DFT results

Q: What does SCAN give for ordered In$_{0.5}$Ga$_{0.25}$Al$_{0.25}$Sb in P$\bar{4}$m2 (remark: doubtful: the gap is so narrow that the bands may be crossed or inverted)?
A: The calculated smallest direct gap is 0.032 eV.

Q: What does GW (G0W0@PBE) give for ordered Hf$_{0.5}$Ti$_{0.5}$O$_2$ in Cmmm?
A: The calculated smallest direct gap is 3.741 eV.

Task: estimate the HSE06@PBE result for ordered Rb$_{0.5}$Li$_{0.5}$NbO$_3$ in R32 (on the lattice of KLiNb2O6).
Answer: calculated smallest direct gap 3.662 eV

In the lab, unstrained HfO2 (monoclinic, P21/c) shows a smallest direct gap of 5.61 eV (powder, 300 K, diffuse reflectance).
Task: estimate the revTPSS result for o-HfO$_2$ in Pca2$_1$ (-1.6% uniaxial strain along [010]).
Answer: calculated smallest direct gap 4.678 eV

Q: What does r²SCAN+D3(BJ) give for SnW$_2$MoS$_8$ in P3m1 (remark: doubtful: the gap is so narrow that the bands may be crossed or inverted)?
A: The calculated smallest direct gap is 1.251 eV.

Measurements on BiSbSe2Te (tetradymite solid solution, R-3m) find a band gap of 0.3 eV (77 K, scanning tunneling spectroscopy).
Task: estimate the DFT-PBEsol result for BiSbSe$_2$Te in R3m.
Answer: calculated smallest direct gap 0.298 eV

Q: What does LAK give for BaGeP$_2$O$_8$ in C2/m (on the lattice of BaMoP2O8)?
A: The calculated smallest direct gap is 4.663 eV.

Task: estimate the HSE06@PBE result for ordered PbTe$_{0.5}$Se$_{2.5}$ in C2/c.
Answer: calculated smallest direct gap 0.899 eV

Q: What does DFT-HSE06 give for ScAlP$_2$ in P3m1?
A: The calculated smallest direct gap is 2.698 eV.

Task: estimate the DFT-PBE result for HfSiO$_4$ in Cmmm (+1.2% biaxial strain in the (100) plane).
Answer: calculated smallest direct gap 1.876 eV

As measured, unstrained MoTe2 (P63/mmc) has a smallest direct gap of 1.06 eV (spectroscopic ellipsometry).
Q: What does GW (G0W0@PBE) give for hexagonal MoTe$_2$ (+1.5% biaxial strain in the (0001) plane)?
A: The calculated smallest direct gap is 1.184 eV.

Q: What does HSE06@PBE give for Al$_2$CS in R3m (-3.6% biaxial strain in the (0001) plane, other dimensions held)?
A: The calculated smallest direct gap is 2.587 eV.